DFT results

Ir2Ru [P-3m1, #164]; optB88-vdW; atomic volume 14.4 Å³ per atom
ZrO2 [C2/m, #12]; hybrid DFT (HSE06); atomic volume 14.7 Å³ per atom; vs experiment: ZrO2 (P21/c): volume = 11.73 Å³/atom (298 K, diffraction)
ZnSn5 [Cmmm]; DFT-PBEsol; atomic volume 24.6 Å³ per atom
HgSnSTe [C2/m]; DFT (LDA); atomic volume 24.7 Å³ per atom
Rb2AuCl [Cmcm]; DFT (r2SCAN); atomic volume 36.6 Å³ per atom
W3Ti2N5 [P-6m2, #187]; DFT (r2SCAN); atomic volume 10.0 Å³ per atom
Nb3WO8 [Pm-3m], +0.8% uniaxial strain along [111]; DFT (LDA); atomic volume 9.9 Å³ per atom
Pt2PdFe [P4/mmm, #123]; hybrid DFT (HSE06); atomic volume 14.6 Å³ per atom
fluorite-type FeSi2, +0.5% biaxial strain in the (111) plane; MACE-MPA-0 (machine-learned potential); atomic volume 13.2 Å³ per atom; vs experiment: unstrained FeSi2 (P4/mmm): volume = 12.47 Å³/atom (diffraction)
SnCdPbS3 [P3m1, #156]; PET-OMat-S (machine-learned potential); atomic volume 24.2 Å³ per atom
Pd3CuAu2In6 [R-3]; DFT-PBEsol; atomic volume 20.3 Å³ per atom
PbLi3 [Fm-3m, #225], at 3 GPa; DFT-PBEsol; atomic volume 16.5 Å³ per atom; vs experiment: PbLi3 (Fm-3m) at ambient pressure: volume = 18.69 Å³/atom (diffraction)
open-framework Si (Si24) [Cmcm]; DFT (LDA); atomic volume 21.1 Å³ per atom; vs experiment: Si (Fd-3m): volume = 20.02 Å³/atom (diffraction)
AlIn2PSb2 [Cm, #8], at 1 GPa; PET-OMat-S (machine-learned potential); atomic volume 30.0 Å³ per atom
Ga4As2BiP [I-4, #82], +1.6% biaxial strain in the (110) plane; DFT-PBEsol; atomic volume 24.5 Å³ per atom
CoCuPd8 [Cmmm], at 3 GPa; hybrid DFT (HSE06); atomic volume 14.2 Å³ per atom
2H-AlN; hybrid DFT (HSE06); atomic volume 10.4 Å³ per atom; vs experiment: volume = 10.43 Å³/atom (diffraction)
IrKTe2 [P6_3/mmc, #194]; DFT-PBEsol; atomic volume 27.7 Å³ per atom
RhMo3 [Pm-3n, #223]; DFT (r2SCAN); atomic volume 15.3 Å³ per atom
NaBC [P63/mmc]; SCAN; atomic volume 9.4 Å³ per atom
Ti5Mg [P-6m2, #187], at 10 GPa; DFT (r2SCAN); atomic volume 16.5 Å³ per atom
Ca2Au4ZnGaIn2 [C222]; DFT (r2SCAN); atomic volume 21.9 Å³ per atom
Sc3N2S [Immm, #71]; PET-OMAD-S (machine-learned potential); atomic volume 13.1 Å³ per atom
Cr5Ti [C2/m, #12], -1.6% biaxial strain in the (010) plane; hybrid DFT (HSE06); atomic volume 11.6 Å³ per atom
Al3MgBa [I-4m2, #119]; SevenNet-l3i5 (machine-learned potential); atomic volume 25.1 Å³ per atom
TaAlPb2O6 [Fm-3m, #225]; WC; atomic volume 12.1 Å³ per atom
1:2 ordered perovskite Ta2CaBa3O9; hybrid DFT (HSE06); atomic volume 14.7 Å³ per atom
B1 CsF, +0.8% uniaxial strain along [001]; DFT-PBEsol; atomic volume 26.6 Å³ per atom; vs experiment: unstrained CsF (Fm-3m): volume = 27.11 Å³/atom (diffraction)
Ni4LaGe [Cmmm, #65]; DFT-PBEsol; atomic volume 14.3 Å³ per atom
Mg4CsPAs2 [P4/mmm, #123], -2% biaxial strain in the (100) plane; r2SCAN+SOC; atomic volume 25.5 Å³ per atom
InSn2Au3 [P-6m2, #187]; HISS; atomic volume 22.5 Å³ per atom
Zn2AuYGe [I4mm, #107]; PET-OMat-S (machine-learned potential); atomic volume 19.2 Å³ per atom